Computed values

MgGaAlTe4 [I-4] / r²SCAN+rVV10 / mean atomic volume 32.0 Å^3/atom
BaSF [C2/m] / r²SCAN+rVV10 / mean atomic volume 22.4 Å^3/atom; vs experiment: volume = 22.68 Å³/atom (293 K, diffraction)